formula & symmetry & system & functional & remark & result & experimental value \\
\hline
stannite-type Cu$_{2}$FeSnSe$_{4}$ & - & - & LDA & not the ground state & net spin moment 0.46 μB per atom & - \\
Na$_{2}$ZnGeO$_{4}$ & P-3m1 & - & PBEsol & - & volume 13.3 A^3/atom & Na2ZnGeO4 (Pc): volume 13.26 Å³/atom (diffraction) \\
NbW$_{3}$Se$_{4}$Te$_{4}$ & Pm & applied [010]–[100] shear of +1.5% & LDA & doubtful & electronic density of states near the Fermi level (within about 0.4 eV) 0.312 states/eV per atom & - \\
TiSiO$_{4}$ & F-43m & - & SevenNet-l3i5 (machine-learned potential) & - & formation enthalpy -2.90 eV per atom & - \\
ScAuO$_{2}$ & R-3m & P = 10 GPa & PBEsol & - & modulus of rigidity (Hill average) 38.49 GPa; isotropic Young's modulus in the Voigt–Reuss–Hill (VRH) scheme 108.3 GPa; second-order elastic constant C$_{11}$ 258.2 GPa; second-order elastic constant C$_{12}$ 111.0 GPa; second-order elastic constant C$_{13}$ 158.7 GPa & - \\
zinc-blende GaN & F-43m & at 4.5 GPa & LDA & without LO-TO splitting & ω$_{max}$(Γ) 571 cm^-1 & GaN (F-43m) at ambient pressure: highest zone-centre phonon 552 cm⁻¹ \\
AgCu$_{2}$Ge & Pm & uniaxial strain ε = -4.5% along [010] & LAK & - & electronic density of states near the Fermi level (within about 0.2 eV) 0.245 states/eV per atom & - \\
Cr$_{3}$GaO & Pm-3m & P = 10 GPa & SevenNet-l3i5 (machine-learned potential) & without LO-TO splitting & ω$_{max}$(Γ) 535 cm^-1 & - \\
Co$_{2}$NiSi$_{6}$ & P-3m1 & - & vdW-DF-cx & - & formation enthalpy -0.47 eV per atom & - \\
ZrTi$_{2}$O$_{6}$ & C2 & - & HSE06 & - & calculated min. direct gap 5.503 eV & - \\
Cd$_{2}$Zn$_{8}$S$_{8}$TeSe & Pm & - & PBEsol & - & electron effective mass m* 0.14 mₑ & - \\
t-Se & - & - & r2SCAN & doubtful: it includes the strain energy of another functional's geometry & relative total energy (P21/c phase taken as zero) -0.38 meV per atom & - \\
CSn$_{9}$ & I-4 & - & LAK & - & electronic density of states near the Fermi level (within about 0.2 eV) 0.017 states/eV per atom & - \\
zinc-blende InP & F-43m & - & PBE+D3(BJ) & - & Poisson's ratio ν$_{H}$ in the Hill approximation 0.294; empirical-model Hv 4.800 GPa; longitudinal wave velocity of the polycrystalline aggregate 4.782 km/s; polycrystalline transverse sound velocity 2.584 km/s; Θ$_{D}$ (elastic) 292.0 K & Poisson's ratio 0.369 (zincblende, 300 K, stress and strain within {111} plane; derived from measured elastic constants, ultrasonic wave velocity), microindentation hardness 4.3 GPa (300 K), longitudinal speed of sound 5.13 km/s, transverse speed of sound 3.1 km/s (zincblende, 300 K), Debye temperature 420 K \\
Na$_{2}$LiClBr$_{2}$ & P3m1 & -3% biaxial strain parallel to (0001) & GW (G0W0 from LDA) & - & calculated min. direct gap 6.528 eV & - \\
BaPI & Cc & - & r²SCAN+D3(BJ) & - & calculated band gap E$_{g}$ 0.39 eV & - \\
Na$_{4}$PtO$_{4}$ & I4/m & - & SevenNet-0 (machine-learned potential) & - & modulus of rigidity (Hill average) 10.47 GPa; isotropic Young's modulus in the Voigt–Reuss–Hill (VRH) scheme 27.43 GPa; second-order elastic constant C$_{11}$ 27.90 GPa; second-order elastic constant C$_{12}$ 12.02 GPa; second-order elastic constant C$_{13}$ 32.55 GPa; second-order elastic constant C$_{33}$ 82.42 GPa & - \\
ZnSiN$_{2}$ & R-3m & - & LDA & - & calculated band gap E$_{g}$ 2.00 eV & - \\
FeZn$_{5}$Te$_{6}$ & P3m1 & - & PBEsol & - & net spin moment 0.31 μB per atom & - \\
LiAlS2 & P3m1 & - & PBE & - & mass density 1.972 g/cm³; mean nearest-neighbour distance 2.262 Å; lattice parameter a 3.854 Å; c lattice constant 19.26 Å; mean distance between the Al site and its first-shell neighbors 2.305 Å & - \\
InAlSb2 & P3m1 & +1% biaxial strain in the (0001) plane & r2SCAN & - & wavenumber of the lowest-lying optical phonon at the Brillouin zone centre (negative if imaginary) 40.41 cm^-1 & - \\
Fe3PtCo4 & P4/mmm & - & EAM (force field) & - & volume 11.4 A^3/atom & - \\
HfSiC$_{2}$ & P6$_{3}$mc & +0.8% biaxial strain parallel to (0001) & PBEsol & - & lattice parameter a 3.369 Å; c lattice constant 10.65 Å; mass density 7.318 g/cm³; mean nearest-neighbour distance 1.948 Å; minimum distance from Hf to its nearest neighbors 2.079 Å; longest Hf–neighbour distance in the first coordination sphere 2.224 Å & - \\
Y6ScGaN8 & C2/m & - & PET-OMat-S+D3(BJ) (machine-learned potential) & - & incompressibility 166 GPa & - \\